r²SCAN run on Y₂AgSe (Cmcm, orthorhombic) finished: shear modulus = 33 GPa, Young's modulus = 86 GPa
r²SCAN run on hexagonal Y2O2S (P-3m1) finished: formation energy = -3.52 eV per atom
an optimally tuned hybrid (PBE-based) run on BiScO4 (P2/c) finished: tuned share of exact exchange at short range = 21.7 %, spread of the Wannier function that it's tuned on = 1.02 Å²
HSE06 run on CuZn₁₅Hf₁₆O₄₈ (P1, triclinic) finished: calculated band gap = 3.56 eV
r2SCAN+U run on crednerite (CuMnO₂) finished: volume = 11.6 Å³ per atom; vs measured: volume 11.38 Å³/atom (diffraction)
HSE06 run on monoclinic lanthanum vanadate finished: calculated least direct gap = 5.26 eV
HSE06 run on AgGa₂AsSe₂ (I4̄m2, tetragonal) finished: calculated least direct gap = 0.92 eV
r²SCAN run on Zr₃AgN (Pm3̄m, cubic) finished: formation energy = -0.83 eV per atom
the study of a defect (r2SCAN, against HSE06's band edges) run on moissanite-6H (silicon carbide), B_C finished: defect's formation energy in mid-gap, under the growth that favours it = 1.46 eV
HSE06 run on Ba₁₅PbHf₄Ti₁₂O₄₈ (Cm, monoclinic) finished: calculated band gap with spin-orbit coupling = 4.27 eV, density = 6.74 g/cm³, energy above competing phases = 5 meV/atom
r²SCAN run on ThIr₅ (P6/mmm, hexagonal) finished: bulk modulus = 265 GPa
r²SCAN run on Ca₄ZnO₅ (I4, tetragonal) finished: formation energy = -2.85 eV per atom
r2SCAN+rVV10, with faces that a learned potential relaxed and DFT didn't run on MgZn₃Se₄ (I4̄2m, tetragonal), face: (1 0 0) finished: formation energy of a 5 nm particle, from slabs that a learned potential relaxed and DFT didn't = -0.863 eV per atom
r²SCAN run on Ag₃AsSe₃ (R3c, rhombohedral), (0001) face finished: surface energy = 0.25 J/m²
r²SCAN run on Gd₃InO₆ (R3̄, rhombohedral) finished: elongation of the equilibrium shape = 1, flatness of the equilibrium shape = 1.04, share of the equilibrium shape on its main form of face = 34 %, mean surface energy of the equilibrium shape = 1.27 J/m², formation energy of a 5 nm particle = -3.095 eV per atom, sphericity of the equilibrium shape = 0.93
HSE06+D3 run on CdIn₂SnAs₄ (I4̄2m, tetragonal) finished: calculated band gap = 0.51 eV
the study of a defect (r2SCAN, against HSE06's band edges) run on Ti₃W₂O₁₂ (Pbcn, orthorhombic), Clᵢ finished: defect's formation energy in mid-gap, under the growth that favours it = 1.58 eV, interstitial's formation energy in mid-gap, from its element = 0.38 eV
r²SCAN run on FeRh6Al3 (P21/m), (001) surface finished: work function = 4.48 eV
r²SCAN run on MnFeCo2 (P4/mmm) finished: lead of parallel spins over the best other order = 191.1 meV per magnetic atom
r2SCAN+U run on Sr₅La₅CuNi₄O₂₀ (P1, triclinic) finished: volume = 13.1 Å³ per atom
r2SCAN+rVV10 run on Ca₄MgN (Cmcm, orthorhombic), V_N⁰ finished: change of the net moment by a vacancy = -0.83 μB
r²SCAN run on WFeB (Pnma, orthorhombic), (013) face finished: surface energy = 3.40 J/m²
r²SCAN run on Gd₂Ni₂Zn (Immm, orthorhombic) finished: bulk modulus = 91 GPa
r2SCAN+rVV10 run on orthorhombic germanium(IV) sulfide finished: volume = 25.3 Å³ per atom; vs measured: volume 24.82 Å³/atom (diffraction)
r2SCAN+rVV10 run on La₄CoIn (F4̄3m, cubic) finished: formation energy = -0.24 eV per atom
r²SCAN run on Fe2Ir (Cmcm) finished: bulk modulus = 221 GPa
r²SCAN run on Tl₃V₅O₁₄ (P31m, trigonal) finished: volume = 15.4 Å³ per atom; vs measured: volume 15.29 Å³/atom (296 K, diffraction)
r2SCAN+rVV10 run on AcHgBi2 (P4/nmm) finished: density = 11.34 g/cm³, energy above competing phases = 12 meV/atom, cohesive energy = 3.05 eV/atom, states at Fermi level = 0.55 per eV per atom
r²SCAN run on manganese nickel nitride antiperovskite, V_N⁰, N-rich finished: formation energy = 1.52 eV
r²SCAN run on Ru₄AlGe₃ (R3, rhombohedral), (101̄1) face finished: surface energy = 1.93 J/m²
HSE06 run on H-lanthanum borate finished: calculated band gap = 6.23 eV
the tool for HSE06 with many-body dispersion run on HfTe3 (P21/m), scheme: MBD-FI, parts: layers finished: exfoliation energy in HSE06 without a dispersion term = 2.7 meV/Å²